DFT results

Compound	Symmetry	System	Theory	Remark	Result	measured
bismuth chloride	Pmmn	-	MACE-MPA-0+D3(BJ) (machine-learned potential)	-	average volume per atom 28 Å3/atom	BiCl3 (Pna21): volume = 27.58 Å³/atom (diffraction)
Pd2SnSb	Amm2	-	DFT (r2SCAN)	-	calculated VBM–CBM gap 0.0 eV	-
C2H8ClN	C2/m	-	N12	doubtful: it includes the strain energy of another functional's geometry	formation enthalpy -0.3 eV per atom	-
BaCa2Zn2CdSn	R3m	-	hybrid DFT (HSE06)	-	lowest ω_opt(Γ) (< 0 if imaginary) 29.89 cm^-1	-
Ba4CdO5	I4/m	-	DFT (PBEsol)	-	average volume per atom 19 Å3/atom	-
YIn2Ga2N5	Immm	-	DFT (r2SCAN)	-	average volume per atom 12 Å3/atom	-
NiZn7	Fm-3m	-	DFT (r2SCAN)	-	lattice parameter a 7.515 Å; ρ 8.082 g/cm³; nearest-neighbor distance averaged over all atoms 2.657 Å; minimum distance from Ni to its nearest neighbors 2.657 Å; longest Ni–X distance (X = first-shell neighbor) 2.657 Å	-
Au5Ga3	P4/mmm	-	hybrid DFT (HSE06)	-	average volume per atom 17 Å3/atom	-
Ca2NiAu3Ga4	P-4m2	+3.6% biaxial strain in the (100) plane, other dimensions held	DFT (r2SCAN)	-	nearest-neighbor distance averaged over all atoms 2.729 Å; minimum distance from Ga to its nearest neighbors 2.514 Å; longest Ga–X distance (X = first-shell neighbor) 2.709 Å	-
NbSi2O6	P-31m	-	WC	-	near-Fermi-level density of states (DOS, window half-width ≈ 0.2 eV) 0.595 states/eV per atom	-
ordered Sn0.5Ge0.5Se	C2/m	+2% uniaxial strain along [0001], other dimensions held	AM05	-	calculated VBM–CBM gap 0.0 eV	-
RuCoNi	P3m1	-	DFT (PBEsol)	-	net magnetic moment μ 0.8 Bohr magnetons per atom	-
CsFe2As2	I4/mmm	-	optB88-vdW	doubtful: it includes the strain energy of another functional's geometry	formation enthalpy -0.3 eV per atom	-
WRu5Al4	P4/mmm	-	DFT (r2SCAN)	-	near-Fermi-level density of states (DOS, window half-width ≈ 0.2 eV) 0.705 states/eV per atom	-
CsFeF6	R-3m	-	PBE0	-	highest spin magnetic moment among all atomic sites 2.509 μ_B	-
Ag2HfTeO6	R3	-	hybrid DFT (HSE06)	-	lattice parameter a 5.425 Å; c 16.56 Å; ρ 7.291 g/cm³; nearest-neighbor distance averaged over all atoms 2.035 Å	-
RhPd3	Pmmm	-	PET-OMat-S (machine-learned potential)	-	average volume per atom 15 Å3/atom	-
Mn3CoPd2	P4/mmm	-	WC	-	near-Fermi-level density of states (DOS, window half-width ≈ 0.2 eV) 0.609 states/eV per atom; spin polarisation in the vicinity of the Fermi level 11.57 %; highest spin magnetic moment among all atomic sites 3.768 μ_B	-
zinc oxide	P3m1	+2.4% uniaxial strain along [11-20]	PET-MAD-S 1.6 (machine-learned potential)	-	strain energy 2.406 meV/atom; stress along the uniaxial loading direction (positive for tension) 2.646 GPa	-
Ru7Co	Fm-3m	-	DFT (r2SCAN)	-	ρ 12.08 g/cm³; nearest-neighbor distance averaged over all atoms 2.651 Å; lattice parameter a 7.497 Å; mean Ru-site bond distance (CN = 12) 2.651 Å	-
MgV2O5	Cmcm	-	PBEsol+SOC	-	net magnetic moment μ 0.2 Bohr magnetons per atom	-
ordered CuI0.75Cl0.25	P-43m	-1% biaxial strain in the (001) plane	GFN1-xTB (tight binding)	-	average volume per atom 27 Å3/atom	-
C2H6Cl5TaTe	Cmc21	+3.6% shear strain between [010] and [001]	HSE06+D3	-	calculated Eg (direct) 2.803 eV; strain energy 0.336 meV/atom; shear stress σs 0.175 GPa	-
Rb2ScSbTe4	P2/m	-	DFT-LDA	-	formation enthalpy -0.9 eV per atom	-
TaIr2	Fd-3m	-	mBEEF	-	average volume per atom 15 Å3/atom	-
CaFeNiSi2	I-4m2	-	hybrid DFT (HSE06)	-	G_Hill 91.35 GPa; E_VRH 217.5 GPa; C11 260.3 GPa; C12 60.40 GPa; C13 63.41 GPa; C33 175.3 GPa	-
MgAl2GeN4	I-42m	-	DFT (PBEsol)	-	formation enthalpy -1.0 eV per atom	-
PtPd5As	P4/mmm	+1.5% biaxial strain in the (001) plane	DFT (r2SCAN)	-	strain component in the direction normal to (001) -1.811 %	-
Ga2PAs	R-3m	-	GFN1-xTB (tight binding)	-	average volume per atom 24 Å3/atom	-
Cs2H2Te	C2/c	+1% biaxial strain in the (010) plane	r²SCAN+rVV10	doubtful	hole effective mass (harmonic mean over directions) 2.104 m₀	-
Nb2ZrSeTe5	P3m1	+2.4% biaxial strain in the (0001) plane, other dimensions held	r²SCAN+D3(BJ)	-	near-Fermi-level density of states (DOS, window half-width ≈ 0.2 eV) 0.653 states/eV per atom; direction-averaged in-plane stress σip (positive for tension) 2.476 GPa	-
Pd7Ge	Fm-3m	-	AM05	-	bulk elastic modulus 206 GPa	-